First-principles data

Crystal, Space group, System, Theory, Result, experiment
2H-CuAlO2, P63/mmc, -1% biaxial strain parallel to (11-20), DFT (PBEsol), theoretical smallest direct gap 2.485 eV, -
CdZn5Se6, R3m, -, hybrid DFT (HSE06), theoretical smallest direct gap 1.957 eV, "CdZn5Se6 (alloy, F-43m): band gap = 2.43 eV (295 K, free-exciton photoluminescence)"
TlCdRhI6, P312, -, DFT (PBEsol), theoretical smallest direct gap 1.178 eV, -
GeSi3, P-4m2, [100]–[001] shear strain: +3%, DFT (r2SCAN), theoretical smallest direct gap 0.738 eV, -
LiSc2NbO6, R3, +4.5% biaxial strain parallel to (0001), DFT (PBEsol), theoretical smallest direct gap 3.531 eV, -
CdHg2ZnTe4, P-4m2, -1% biaxial strain in the (110) plane, hybrid DFT (HSE06), "theoretical smallest direct gap 0.750 eV; energy relative to the unstrained cell 1.022 meV/atom; mean in-plane stress, positive in tension -0.490 GPa", -
PNS, P32, -, TM, theoretical smallest direct gap 2.798 eV, -
Sb6S3Se2Te4, Cm, -, r2SCAN+D3(BJ), theoretical smallest direct gap 0.509 eV, -
Hf2N2S, I4/mmm, -, WC, theoretical smallest direct gap 1.408 eV, -
chalcopyrite ZnSnP2, I-42d, -, rSCAN, theoretical smallest direct gap 1.240 eV, band gap = 1.45 eV (298 K)
Ba4N2HBr, R-3m, -, vdW-DF3-opt2, theoretical smallest direct gap 1.124 eV, -
MgGeTe2, R-3m, -, Hartree-Fock, theoretical smallest direct gap 6.574 eV, -